| Compound | Symmetry | Case | measured | Theory | Result |
|---|---|---|---|---|---|
| RbKSeS | P3m1 | - | - | r2SCAN50 | calculated E_g (direct) 4.947 eV |
| TiRhAs | F-43m | under uniaxial strain of -1% in the [111] direction | - | HSE06 hybrid DFT | calculated E_g (direct) 2.491 eV; energy relative to the unstrained structure 1.302 meV per atom; axial stress under uniaxial loading (tensile positive) -2.171 GPa |
| SiP | P-3m1 | - | SiP (Cmc21): band gap = 1.71 eV | r2SCAN+D4 | calculated E_g (direct) 2.192 eV |
| ThOsH₆ | R-3m | (10-10) in-plane biaxial strain of +3% | - | HSE12 | calculated E_g (direct) 3.960 eV |